Simulation summary

- Sb$_2$STe$_2$ (space group R3m), at p = 3 GPa: PBE+D3 mean atomic volume 27.9 A^3/atom
- simple cubic tin, R-3m starting geometry: GFN1-xTB (tight binding) mean atomic volume 24.4 A^3/atom; vs observed: Sn (I41/amd): volume 27.05 Å³/atom (diffraction)
- HfZr2TiSi8 (space group Amm2): MACE-MPA-0 (machine-learned potential) mean atomic volume 16.0 A^3/atom
- LiC (space group Immm), (010) plane strained biaxially by +3%: PBEsol mean atomic volume 12.0 A^3/atom; vs observed: unstrained LiC (Immm): volume 11.99 Å³/atom (diffraction)
- β-silicon nitride, ε_[0001] = -0.75%, uniaxial: PET-OMat-S (machine-learned potential) mean atomic volume 10.6 A^3/atom; vs observed: unstrained Si3N4 (P63/m): volume 10.40 Å³/atom (295 K, diffraction)
- ReO3-type tungsten(VI) oxide, ε_[001] = -2%, uniaxial: MACE-MPA-0 (machine-learned potential) mean atomic volume 14.1 A^3/atom; vs observed: unstrained WO3 (P21/c): volume 13.22 Å³/atom (diffraction)
- ZnBe$_2$F$_6$ (space group C222), (001) plane strained biaxially by +1.6%: PET-OMat-S (machine-learned potential) mean atomic volume 15.7 A^3/atom
- SnPbSTe (space group Pmmn), ε_[001] = +2.4%, uniaxial: PET-OMat-S (machine-learned potential) mean atomic volume 30.3 A^3/atom
- Zn$_3$CdS$_4$ (space group P3m1): r²SCAN mean atomic volume 20.9 A^3/atom
- ScGaO3 (space group R3c), at 7.5 GPa: PBE mean atomic volume 10.5 A^3/atom
- hcp lutetium: RPBE+D3 mean atomic volume 29.1 A^3/atom; vs observed: volume 29.50 Å³/atom (diffraction)
- half-Heusler PtScSb: PBE mean atomic volume 21.8 A^3/atom